First-principles data

PBEsol gives InGaAlP3 [P3m1] an electron effective mass m* of 0.13 m0.
MACE-MPA-0 (machine-learned potential) predicts that Pt2Ni2GeSi3 [Pm] (-1% biaxial strain in the (100) plane) has a mean atomic volume of 14.0 Å3/atom.
MACE-MPA-0 (machine-learned potential) predicts that ordered Mg0.4Cd0.2Zn0.4S [Imm2] has a ΔH_f of -1.01 eV atom⁻¹.
PET-OMat-S (machine-learned potential) gives Ta4CN [P-3] a mean atomic volume of 13.7 Å3/atom.
PET-MAD-S 1.6 (machine-learned potential) gives HgIn2Se4 [I-4] (+1.5% biaxial strain in the (001) plane) a minimum optical phonon frequency ω_min at the Γ point (imaginary modes negative) of 40.32 cm-1.
PBEsol gives Zr8Si7Ge [C2/m] a calculated energy band gap of 0.00 eV.
PBE gives MnFe2Pt4Ni5 [Pmm2] an electronic density of states near the Fermi level (within about 0.4 eV) of 0.896 states/eV per atom, a spin polarization near the Fermi level of -28.09 % and a largest local magnetic moment (spin contribution) of 3.334 μB.
LDA predicts that ordered MgBr1.5I0.5 [P3m1] has an electron effective mass m* of 0.27 m0.
PBE gives NbMoN2 [P6_3/mmc] (+2.4% strain along the [0001] axis, no transverse cell relaxation) a calculated energy band gap of 0.00 eV.
LDA gives V2Co3Cu3 [C2/m] an electronic density of states near the Fermi level (within about 0.2 eV) of 0.640 states/eV per atom.
PBE gives Co4InPb4 [Fmmm] an a-axis lattice constant of 5.458 Å, a lattice parameter b of 9.527 Å and a lattice parameter c of 26.55 Å.
HSE06@PBE predicts that beta-Si3N4 [P63/m] (+1.5% biaxial strain in the (0001) plane) has a calculated smallest valence-to-conduction band gap at the same k-point of 5.990 eV. As measured, unstrained Si3N4 (Fd-3m) has a band gap of 5.05 eV.
PET-OMat-S (machine-learned potential) gives tetragonal PbTiO3 [P4mm] (uniaxially strained by -1.2% along [100]) a mean atomic volume of 14.0 Å3/atom. In the lab, unstrained PbTiO3 (P4mm) shows a volume of 12.67 Å³/atom (158 K, diffraction).
optB86b-vdW predicts that eta-MgZn2 [P63/mmc] has a mean atomic volume of 16.3 Å3/atom. Experiment gives it a volume of 16.23 Å³/atom (diffraction).
PBEsol gives CaSnMoO6 [P312] a mean atomic volume of 13.3 Å3/atom.
PBE gives VNiSi [F-43m] (using the TaNiSi cell parameters) an average distance from each atom to its closest neighbor of 2.454 Å and an avg. NN distance at the V site (4 neighbors) of 2.454 Å.
r2SCAN gives ordered Ga0.75Al0.25P [P-4m2] a G_VRH of 56.13 GPa, a VRH-averaged elastic modulus E of 139.0 GPa, a C11 of 173.5 GPa, a C12 of 30.01 GPa and a C13 of 62.27 GPa.
PW91 predicts that TiAgAl2 [P3m1] (using the TiNiAl2 cell parameters) has an electronic density of states near the Fermi level (within about 0.2 eV) of 0.866 states/eV per atom.
r2SCAN+rVV10 predicts that YSc2N3 [P-3m1] has a reciprocal of the direction-averaged inverse hole effective mass of 0.359 m0, a G_VRH of 150.4 GPa, a VRH-averaged elastic modulus E of 360.0 GPa, a C11 of 395.9 GPa and a C12 of 101.4 GPa.
LDA gives CdAlTlTe4 [I-4] (remark: doubtful) an electron effective mass m* of 0.18 m0.
LDA predicts that Mg2Cd2CaZnSe6 [Cm] has a reciprocal of the direction-averaged inverse hole effective mass of 0.425 m0.
CHGNet 0.3.0 (machine-learned potential) predicts that coloradoite (HgTe) (using the CdTe cell parameters) has an aggregate compressional wave velocity V_P of 1.990 km/s, a speed of sound (shear waves, polycrystal) of 0.326 km/s and a Debye temperature Θ_D from the average sound velocity of 33.42 K. In experiments on unstrained HgTe (F-43m), the longitudinal speed of sound is 2.76 km/s (298 K) and the Debye temperature is 141.5 K.
MS2 predicts that MgZn5S6 [P3m1] (remark: doubtful: it includes the strain energy of another functional's geometry) has a ΔH_f of -0.93 eV atom⁻¹.
rSCAN predicts that ScInSi2O7 [C2] (remark: doubtful: it includes the strain energy of another functional's geometry) has a ΔH_f of -3.01 eV atom⁻¹.